Calculated properties

crystal & symmetry & system & method & remark & result & expt. \\
\hline
YbCl2 & P-3m1 & (0001) surface & r2SCAN+rVV10 & - & ionization energy 3.49 eV & - \\
WTeSe & R3m & (11-20) surface & r2SCAN+rVV10 & - & E$_{surf}$ 1.18 J/m2 & - \\
Bi$_2$O$_5$ & C2/c & NM calculation & r2SCAN+U & - & volume 13.5 Å³/atom & - \\
BaW$_6$O$_{12}$ & R$\bar{3}$ & (10$\bar{1}$1)-oriented surface & r²SCAN & - & ionization energy 4.52 eV & - \\
CaLaLuHfO$_6$ & Pc & (001)-oriented surface & r²SCAN & may be polar & E$_{surf}$ 1.47 J/m2 & - \\
GdBi$_{16}$CrGe$_{14}$Te$_{48}$ & P31m & - & r2SCAN+rVV10 & the magnetic order is undecided & maximum magnetic moment on an individual atom 7.04 μ_B; saturation magnetic polarisation J$_s$ 0.04 T; E(lowest non-FM order) − E(FM) -1 meV per magnetic atom & - \\
Sc$_3$NiPd$_2$ & P4/mmm & - & r²SCAN & - & magnetization M 0.00 μ_B/atom & - \\
PdCd$_{15}$Ge$_8$Si$_8$P$_{32}$ & I$\bar{4}$ & (110)-oriented surface & r²SCAN & - & E$_{surf}$ 0.76 J/m2 & - \\
NdVO4 & P21/c & - & r²SCAN & - & volume 13.4 Å³/atom & NdVO4 (I41/amd): volume 14.39 Å³/atom (diffraction) \\
ThRuInH$_2$ & P6$_3$/mmc & - & GGA-PBEsol & - & ρ$_{calc}$ 10.27 g/cc; D(E$_F$) 0.42 per eV per atom & - \\
Sr$_3$SnO$_4$(O$_2$) & P2$_1$/c & - & r²SCAN & - & compression modulus 101 GPa & - \\
SrZrW$_2$N$_6$ & C2/c & (110)-oriented surface & r²SCAN & - & ionization energy 6.02 eV & - \\
CoTe3 & Im-3 & (301) surface & r2SCAN+rVV10 & perhaps lowered by a distortion & E$_{surf}$ 0.36 J/m2 & - \\
Sc$_6$WN$_8$ & R$\bar{3}$m & point defect $\mathrm{He_{i}}$ & r²SCAN & in a cell of 30 atoms & binding energy (BE) of one additional He atom -0.48 eV; volume change on inserting one He atom 2.3 Å^3 & - \\
KSc$_6$Zr$_2$N$_9$ & P$\bar{3}$m1 & - & r²SCAN & - & E$_{form}$ -1.97 eV atom⁻¹ & - \\
BaTiP$_2$ & R$\bar{3}$m & - & r²SCAN & - & area-weighted mean surface energy from the Wulff construction 0.39 J/m2; area fraction of the dominant facet family in the Wulff shape 63 %; equilibrium morphology flatness 1; Wulff shape elongation 1.37; ECS sphericity 0.88; formation energy ΔE$_f$ for a 5 nm crystallite -1.019 eV atom⁻¹ & - \\